Computed values

α-GeSe [Pnma], on the r2SCAN+rVV10 structure by DD-r2SCANH with spin-orbit coupling => calculated band gap 1.37 eV [experiment: band gap = 1.08 eV (powder, optical reflectance)]
RbSc(SeO3)2 [P6_3mc], geometry: r2SCAN by evGW0 => calculated band gap 7.80 eV [experiment: optical gap = 4.9 eV (298 K, UV-vis diffuse reflectance)]
PbVO2(SeO3)F [Pbca], geometry: r2SCAN by an optimally tuned hybrid with spin-orbit coupling => calculated band gap 4.73 eV [experiment: PbVO2(SeO3)F (orthorhombic): band gap = 2.69 eV]
triclinic CuWO4 [P-1], on the r2SCAN structure by G0W0@r2SCAN => calculated band gap 2.57 eV [experiment: band gap = 2.3 eV]
kesterite copper zinc germanium sulfide [I-4], geometry: r2SCAN by CAM-B3LYP => calculated band gap 4.62 eV [experiment: band gap = 2.07 eV (300 K, optical transmission)]
CsNbB2O6 [Pmn2_1] by DFT (LDA) => calculated band gap 3.14 eV
tetragonal barium peroxide by PBE0 => calculated band gap 4.48 eV
PbB4O7 (lead tetraborate) [Pmn2_1] by vdW-DF-cx => calculated band gap 4.25 eV
Zn2GeO4 [R-3] by DFT-r2SCAN => calculated band gap 2.68 eV [experiment: band gap = 4.68 eV]
BaHgSe2 [Pmc21], on the r2SCAN+rVV10 structure by B3LYP => calculated band gap 1.88 eV [experiment: band gap = 1.56 eV (optical diffuse reflectance spectroscopy)]
weissbergite (TlSbS2) [P-1] by r2SCAN, corrected for spin-orbit coupling => calculated band gap 1.65 eV [experiment: band gap = 1.54 eV (300 K, indirect, electroabsorption)]
sodium barium copper sulfide NaBa2Cu3S5 [C2/m], geometry: r2SCAN by DD-r2SCANH with spin-orbit coupling => calculated band gap 1.81 eV
ThOTe (thorium oxytelluride) [P4/nmm], geometry: r2SCAN by r2SCAN0 (remark: it relaxed far from the starting structure) => calculated band gap 2.35 eV [experiment: optical gap = 1.45 eV (at an unstated temperature, by optical absorption, on a single crystal)]
brucite magnesium hydroxide by r2SCAN+D4 => calculated band gap 5.29 eV
cubic silicon nitride by r2SCAN0 => calculated band gap 5.99 eV [experiment: band gap = 4.8 eV (cubic spinel, powder, soft X-ray absorption and emission spectroscopy)]
chromium carbide Cr23C6 [Fm-3m] by r2SCAN0 => calculated band gap 0.53 eV [experiment: band gap = 0 eV (metallic, no gap)]